DFT results

When rhombohedral Hf2ScN (R3m) is calculated with DFT (PBEsol), the theoretical bandgap energy is 0.00 eV.

When Mn6SiGeC2 (I-42m) (+2% biaxial strain in the (001) plane) is calculated with DFT (r2SCAN), the D(E) averaged from about 0.2 eV below to about 0.2 eV above EF is 0.434 states/eV per atom, the spin polarization around the Fermi energy is -9.85 %, the maximum atom-resolved spin moment is 3.178 μ_B, the E_strain is 11.56 meV/atom and the direction-averaged in-plane stress σip (positive for tension) is 7.322 GPa.

We ran DFT (PBEsol) on tetragonal PbSeS (P4/mbm) and found that its E_f is -0.33 eV/atom.

When orthorhombic ZrPtSi (Pnma) (uniaxial strain ∥ [001]: +2%) is calculated with PET-OMat-S+D3(BJ) (machine-learned potential), the average volume per atom is 16.1 Å3/atom. Measurements on unstrained ZrPtSi (Pnma) find a volume of 16.17 Å³/atom (295 K, diffraction).

When rhombohedral Ca4As2ClI (R-3m) is calculated with PBE0, the theoretical lowest direct bandgap is 3.046 eV.

We ran PET-OMat-S (machine-learned potential) on orthorhombic Pt6Cu2Zn (Fmmm) (keeping the Au6Cu2Zn lattice) and found that its VRH shear modulus G is 35.75 GPa, its Hill-averaged Young's modulus is 97.08 GPa, its VRH Poisson's ratio is 0.358, its longitudinal sound velocity vl (polycrystalline) is 3.223 km s⁻¹, its vt (polycrystal) is 1.517 km s⁻¹ and its Debye temperature from elastic constants is 201.0 K.

When rhombohedral Mo7Rh6 (R-3m) is calculated with MACE-MPA-0 (machine-learned potential), the lowest ω_opt(Γ) (< 0 if imaginary) is -32.12 cm⁻¹.

We ran r2SCAN+D3(BJ) on monoclinic C4O6 (P21/c) and found that its strong optical absorption onset E_onset at 10 μm⁻¹ is 4.289 eV, its spectral reflectance at 589 nm is 7.423 %, its index of refraction n for 589 nm light is 1.749, its 589 nm extinction coefficient is 0.000, its index of refraction n for 193 nm light is 1.302 and its 193 nm extinction coefficient is 0.037.

We ran PET-OMat-S (machine-learned potential) on tetragonal TiNi6Si (P4/mmm) and found that its E_f is -0.46 eV/atom.

When monoclinic Sc5Ni (C2/m) is calculated with DFT (LDA), the D(E) averaged from about 0.2 eV below to about 0.2 eV above EF is 1.443 states/eV per atom.

We ran DFT (LDA) on tetragonal FePt6Zn (P4/mmm) and found that its D(E) averaged from about 0.2 eV below to about 0.2 eV above EF is 0.789 states/eV per atom, its spin polarization around the Fermi energy is -3.62 % and its maximum atom-resolved spin moment is 3.139 μ_B.

We ran hybrid DFT (HSE06) on orthorhombic ZrNbAl6 (Amm2) and found that its theoretical bandgap energy is 0.00 eV.

We ran GAM on stannite-type Cu2HgSnS4 (uniaxial strain ∥ [100]: -3%) and found that its E_strain is 2.630 meV/atom and its uniaxial stress (tension positive) is -1.163 GPa.

We ran hybrid DFT (HSE06) on monoclinic Ba2HfSe4 (P21/m) and found that its average volume per atom is 33.8 Å3/atom.

We ran PET-MAD-S 1.6 (machine-learned potential) on a free-standing 2D crystal of MgCl2 (magnesium dichloride) (ε_biax = -0.5% in plane) and found that its lowest ω_opt(Γ) (< 0 if imaginary) is 154.8 cm⁻¹.

We ran DFT (LDA) on ZrTaPt8 (Cmmm) and found that its D(E) averaged from about 0.2 eV below to about 0.2 eV above EF is 1.017 states/eV per atom.